GeSb<sub>2</sub>S<sub>2</sub>Te<sub>2</sub> (R3m, #160); rVV10 (remark: doubtful); directional harmonic mean hole mass ⟨1/m<sub>h</sub>*⟩⁻¹ 0.833 m₀
(100) ordered Ga<sub>0.5</sub>Al<sub>0.5</sub>N surface (Pmn2<sub>1</sub>, #31), thickness t = 7.9 Å; HSE06@PBE; calculated VBM–CBM gap 3.52 eV
B11 TiAg (P4/nmm), (100) surface, 8.6 Å film; PET-OMAD-S (machine-learned potential); surface energy 1.82 J m-2
(0001) RuCo<sub>2</sub> surface (P-3m1, #164), thickness t = 12.2 Å; PBEsol (remark: not the ground state); electron work function 5.05 eV
AlB<sub>2</sub>N<sub>3</sub>, two-dimensional (2D) nanosheet; r²SCAN; EA 1.29 eV
GaNb4Se8 (F-43m), (001) surface, 5.2 Å film; PBEsol; electron work function 4.89 eV
SnZnSeTe (R3m); PET-OMAD-S (machine-learned potential); V/N 24.3 A^3/atom
orthorhombic tridymite (silica) (C222<sub>1</sub>, #20); SevenNet-0+D3(BJ) (machine-learned potential); V/N 14.6 A^3/atom [experimental value: volume = 15.08 Å³/atom (diffraction)]